Calculated properties

At the SevenNet-0 (machine-learned potential) level, Ta<sub>2</sub>Mo<sub>2</sub>CN<sub>3</sub> (P4/mmm) (at a pressure of 8 GPa) shows an atomic volume of 10.5 Å³ per atom.
At the LDA level, BC<sub>2</sub>N (Pmm2) shows an atomic volume of 5.8 Å³ per atom.
According to r2SCAN, RbAgF<sub>3</sub> (Pm-3m) (starting from the I4/mcm structure) has an atomic volume of 16.5 Å³ per atom. Experimentally, RbAgF3 (I4/mcm) has a volume of 16.94 Å³/atom (diffraction).
At the PET-OMat-S (machine-learned potential) level, ordered Hg<sub>0.5</sub>Zn<sub>0.5</sub>S (P3m1) (P3m1 site ordering, fraction of unlike pairs = 12%) shows an atomic volume of 23.4 Å³ per atom.
At the PBE level, ordered In<sub>0.75</sub>Ga<sub>0.25</sub>P (P-43m) shows an atomic volume of 25.0 Å³ per atom.
According to PBEsol, Ba<sub>2</sub>TiVS<sub>6</sub> (P-3m1) has an atomic volume of 21.4 Å³ per atom.
At the PBEsol level, La<sub>2</sub>Ti<sub>2</sub>O<sub>7</sub> (Cmc2<sub>1</sub>) (biaxially strained by +3% in the (001) plane) shows an atomic volume of 12.8 Å³ per atom. Experimentally, unstrained La2Ti2O7 (P21) has a volume of 12.65 Å³/atom (diffraction).
According to PET-OMAD-S (machine-learned potential), Ga7AlP8 (P3m1) has an atomic volume of 20.2 Å³ per atom.
According to PBEsol, MnCoNi<sub>6</sub> (P4/mmm) (uniaxial strain ε = -2% along [110]) has an atomic volume of 10.5 Å³ per atom.
At the PBE level, Cs4Cu6Te5 (P31m) (+1.6% biaxial strain in the (11-20) plane) shows an atomic volume of 41.4 Å³ per atom.
At the SevenNet-0 (machine-learned potential) level, MoN (P6<sub>3</sub>/mmc) shows an atomic volume of 10.2 Å³ per atom. When MoN (P63mc) is measured, the volume is 10.01 Å³/atom (diffraction).
According to PBEsol, MgSiP<sub>2</sub> (R-3m) has an atomic volume of 16.4 Å³ per atom. As measured, MgSiP2 (I-42d) has a volume of 20.65 Å³/atom (diffraction).
At the r2SCAN level, Y<sub>2</sub>ScAlO<sub>6</sub> (P-6m2) (biaxially strained by +0.5% in the (0001) plane) shows an atomic volume of 12.7 Å³ per atom.
According to PBE, SiC (Pmma) has an atomic volume of 10.8 Å³ per atom. Measurements on SiC (24-layer polytype, R3m) find a volume of 10.37 Å³/atom (diffraction).
According to PBEsol, Ge (P4<sub>3</sub>2<sub>1</sub>2) (uniaxial strain ε = +2.4% along [110]) has an atomic volume of 20.9 Å³ per atom. Experimentally, unstrained Ge (P43212) has a volume of 20.45 Å³/atom (diffraction).
At the LDA level, Sc<sub>3</sub>AlB<sub>2</sub>N<sub>6</sub> (Cm) shows an atomic volume of 11.7 Å³ per atom.
At the PBEsol level, PbAl<sub>2</sub>HfO<sub>6</sub> (P4/mmm) (at a pressure of 6 GPa) shows an atomic volume of 9.8 Å³ per atom.
According to SevenNet-l3i5 (machine-learned potential), KAlZr2O6 (Amm2) has an atomic volume of 18.9 Å³ per atom.
According to MACE-MPA-0+D3(BJ) (machine-learned potential), beta-GaAlO3 (C2/m) (-3% uniaxial strain along [010]) has an atomic volume of 10.1 Å³ per atom.
According to MACE-MPA-0 (machine-learned potential), LuFe<sub>2</sub>O<sub>4</sub> (C2/m) (biaxially strained by +2% in the (001) plane) has an atomic volume of 13.2 Å³ per atom. Measurements on unstrained LuFe2O4 (R-3m) find a volume of 12.34 Å³/atom (diffraction).
According to r²SCAN+rVV10, polar orthorhombic ZrO<sub>2</sub> has an atomic volume of 11.3 Å³ per atom. Experimentally, it has a volume of 11.28 Å³/atom (diffraction).
According to GFN1-xTB (tight binding), cubic AlP (uniaxial strain ε = -4.5% along [110]) has an atomic volume of 21.0 Å³ per atom.
At the optB88-vdW level, rock-salt ScP shows an atomic volume of 18.7 Å³ per atom. Measurements on it find a volume of 18.74 Å³/atom (diffraction).
According to r²SCAN+rVV10, WHfS<sub>3</sub>Se (P3m1) has an atomic volume of 20.6 Å³ per atom.